Computed values

Bi20Se3 (R-3m) | r2SCAN+D4 | enthalpy of formation: -0.09 eV per atom
NaInSeS (R3m) | r2SCAN | volume: 22.4 Å³ per atom
VS (P63/mmc), (110) surface | r2SCAN | IP: 4.88 eV
CsTi4W6In4 (P4/mmm) | PBEsol | net magnetization: 0.00 μ_B/atom
Rb5AgPu6Cl36 (R3) | r2SCAN+U (remark: the magnetic order is undecided) | largest atomic magnetic moment: 3.31 Bohr magnetons | magnetic polarization J: 0.04 T | energy of the lowest non-ferromagnetic order relative to the ferromagnetic state: -1 meV per magnetic atom
InSb3S6 (Cmc21) | G0W0 with the Wannier-Mott model (from r2SCAN) (remark: with the binding by the Wannier-Mott model) | calculated optical band gap (G0W0-BSE): 2.10 eV | G0W0-BSE energy of the first direct exciton: 2.10 eV
SrNbF6 (R-3m) | HSE06 | calculated smallest direct band-gap energy Eg,dir: 2.37 eV
Sc8B8N3Cl (P3m1) | r2SCAN | volume: 11.2 Å³ per atom
Zr3Si3TeSe2 (Cmm2) | r2SCAN+rVV10 | volume: 20.0 Å³ per atom
LiPt5Cu3 (Pmmm), (031) surface | r2SCAN | electron work function: 5.07 eV
Ti3Hg4B4 (P-3m1), (0001) surface | r2SCAN | electron work function: 4.53 eV
Co4Be5Ge (R-3m) | r2SCAN | density: 6.39 g/cm3 | energy above the convex hull of competing phases: 48 meV per atom | E_coh per atom: 4.33 eV per atom | DOS at EF: 0.22 per eV per atom
ThIr (Cmcm), (111) surface | r2SCAN | surface energy σ: 1.25 J/m²
Bi2Re3O12 (P-3m1), (0001) surface | r2SCAN | r2SCAN molecular adsorption energy of H2: -0.06 eV
Ca3Al2Hf2SiO12 (I4122), site: Ca2 | an estimate of Ce³⁺'s light (PBEsol ΔSCF and a learned potential's force constants) | estimated Stokes shift of the Ce³⁺ emission: 0.23 eV | predicted full width at half maximum of each of the two Ce³⁺ emission sub-bands at 300 K: 202 meV
(CO2)(TeF6) (P-1), (100) surface plane | r2SCAN+rVV10 | surface energy σ: 0.09 J/m²
(01-1)-oriented Mg11InSe8S4 surface (P1) | r2SCAN (remark: may be polar) | surface energy σ: 0.71 J/m²
AcFeGe2O7 (P3121) | r2SCAN+U | net magnetization: 0.00 μ_B/atom
(132)-oriented La2SnO surface (Cmcm) | r2SCAN | surface energy σ: 0.79 J/m²
YIr3 (P63/mmc) | r2SCAN | net magnetization: 0.00 μ_B/atom
YRh3O6 (C2/m), (001) surface | r2SCAN | surface energy σ: 1.47 J/m²
(001)-oriented Mg2PN3 surface (Cc) | r2SCAN (remark: may be polar) | surface energy σ: 2.10 J/m²
BeAl2SiN4 (Pc) | r2SCAN | density: 3.27 g/cm3 | energy above the convex hull of competing phases: 20 meV per atom | E_coh per atom: 5.85 eV per atom
Hf3NbFe4Sn4 (P-43m), interstitial H | r2SCAN (remark: in a cell of 12 atoms) | Eb of one added H atom: 0.02 eV | change in cell volume induced by one extra hydrogen atom: 0.1 Å^3